Simulation summary

At the PBEsol level, orthorhombic Pb2Si2CGe3 (space group Cmm2) shows a volume of 23 Å^3/atom.
At the HSE06 level, monoclinic ZrNi3Si2 (space group C2/m) shows a volume of 13 Å^3/atom.
At the r2SCAN+rVV10 level, orthorhombic Ni6Pd2Sn3Sb (space group Pmm2) (-0.5% uniaxial strain parallel to [001]) shows a volume of 16 Å^3/atom.
At the HSE06 level, Sc6AsP2Sb3 (space group C2/m) (-1% biaxial strain in the (010) plane) shows a volume of 22 Å^3/atom.
At the PBEsol level, rhombohedral KYIn2Cl6 (space group R3) shows a volume of 32 Å^3/atom.
According to PET-MAD-S 1.6 (machine-learned potential), tetragonal Cs2ScAlF4Cl4 (space group I4/mmm) has a volume of 22 Å^3/atom.
At the r2SCAN-L level, cubic ZrO2 (space group Fm-3m) shows a volume of 11 Å^3/atom. As measured, ZrO2 (Fm-3m) has a volume of 10.99 Å³/atom (diffraction).
According to r²SCAN, tetragonal AgMnSi (space group P4/nmm) has a volume of 15 Å^3/atom.
According to PBEsol, hexagonal RbHgCO3F (space group P-6m2) has a volume of 15 Å^3/atom.
According to MACE-MPA-0 (machine-learned potential), cubic double perovskite Ba2CdOsO6 has a volume of 15 Å^3/atom.
At the LDA level, TiMoS4 (space group P-6m2) (+2% biaxial strain in the (0001) plane) shows a volume of 18 Å^3/atom.
According to PET-OMat-S (machine-learned potential), rhombohedral Co2AgSi4 (space group R-3m) has a volume of 14 Å^3/atom.
At the TPSS level, L12 TiPt3 (space group Pm-3m) (+0.5% uniaxial strain along [001]) shows a volume of 15 Å^3/atom. In experiments on unstrained TiPt3 (Pm-3m), the volume is 14.80 Å³/atom (diffraction).
According to LAK, tetragonal Rh2Al3 (space group I4/mmm) has a volume of 14 Å^3/atom.
According to PBEsol, monoclinic ordered MnGaAl0.5In0.5 (space group Cm) has a volume of 17 Å^3/atom.
According to PBEsol, monoclinic CaO6Br2 (space group C2/c) has a volume of 15 Å^3/atom.